DFT results

Formula	Space group	System	Method	Result	expt.
La2Ni2Zn	C2/m	-	HSEsol	calculated E_gap 0.0 eV	-
zinc-blende CdSe	-	biaxially strained by +1% in the (110) plane	AM05	strain energy 1.391 meV per atom; average in-plane stress (tensile positive) 0.791 GPa	-
ytterbium magnesium antimonide YbMg2Sb2	P-3m1	-	MACE-MPA-0 (machine-learned potential)	mean atomic volume 29 A^3/atom	volume = 28.24 Å³/atom (diffraction)
AlInNi2Pt2Ti2	P-4m2	-	MACE-MPA-0 (machine-learned potential)	lowest Γ-point phonon frequency excluding acoustic modes (imaginary reported as negative) 67.10 cm-1	-
intermetallic Mg4RhPd	P4/mmm	-	PET-OMAD-S (machine-learned potential)	lowest Γ-point phonon frequency excluding acoustic modes (imaginary reported as negative) 60.79 cm-1	-
sodium bismuth hydride Na2BiH	I4mm	-	PET-OMAD-S (machine-learned potential)	heat of formation -0.2 eV atom⁻¹	-
BaN2Si	I-42d	-	PET-MAD-S 1.6 (machine-learned potential)	heat of formation -1.3 eV atom⁻¹	-
vanadium germanide VGe2	I4/mmm	-	PET-OMat-S (machine-learned potential)	heat of formation -0.1 eV atom⁻¹	-